DFT results

Formula & Symmetry & Case & experimental value & Theory & Remark & Result \\
\hline
Y$_2$O$_2$Te (yttrium oxytelluride) & I4/mmm & - & - & PBEsol & - & hole conductivity effective mass (directional harmonic mean) 0.406 m_e \\
Ru2B3 & P63/mmc & -1% biaxial strain in the (10-10) plane & unstrained Ru2B3 (P63/mmc): volume 9.36 Å³/atom (diffraction) & LDA & - & mean atomic volume 9.0 Å3/atom \\
chalcopyrite CdSiAs2 & I-42d & +1.5% biaxial strain in the (001) plane & - & PBE & doubtful: the gap is so narrow that the bands may be inverted & electron effective mass 0.03 m_e \\
MoPtSe4 & P-6m2 & - & - & PBE+D3(BJ) & - & E$_f$ -0.26 eV per atom \\
glaserite-type K$_3$NaSe$_2$O$_8$ & - & - & - & SevenNet-0+D3(BJ) (machine-learned potential) & - & elastic stiffness c44 15.46 GPa; Poisson's ratio (Hill) 0.269; polycrystalline P-wave velocity 4.336 km s⁻¹; polycrystalline transverse sound velocity 2.436 km s⁻¹; θ$_D$ from elastic constants 319.2 K \\
TaNbC2 & P-6m2 & +1.6% biaxial strain in the (0001) plane & - & PBEsol & - & mean atomic volume 13.2 Å3/atom \\
ordered SnS$_{0.2}$Se$_{0.8}$ & R$\bar{3}$m & +1% biaxial strain in the (0001) plane & - & PET-OMAD-S (machine-learned potential) & - & total energy per atom referenced to zero strain 0.850 meV/atom; direction-averaged in-plane stress σ$_{ip}$ (positive for tension) 0.540 GPa \\
Ni3Cu3Sb2 & Pmm2 & - & - & r2SCAN & - & E$_f$ -0.01 eV per atom \\
ordered In$_{0.5}$Ga$_{0.5}$S & - & nanosheet, on the lattice of InGaSe2 & - & PBE0@PBE & doubtful & conduction band minimum below the vacuum level 4.47 eV \\
Al$_2$NP & P3m1 & - & - & r2SCAN & - & bulk modulus 122 GPa \\
PdNi3Ge2Si2 & Pm & -1% biaxial strain in the (001) plane & - & PBEsol & - & distance from Si to its farthest first-shell neighbor 2.704 Å; lattice strain Δd/d$_0$ of the (001) planes 1.011 % \\
NaBi$_2$ & Fd$\bar{3}$m & - & - & PET-OMat-S (machine-learned potential) & - & isotropic shear modulus μ (Hill approximation) 4.66 GPa; Young's modulus (Voigt–Reuss–Hill average) 13.34 GPa; elastic stiffness c11 33.45 GPa; elastic stiffness c12 31.36 GPa; elastic stiffness c44 11.02 GPa; Poisson's ratio (Hill) 0.431 \\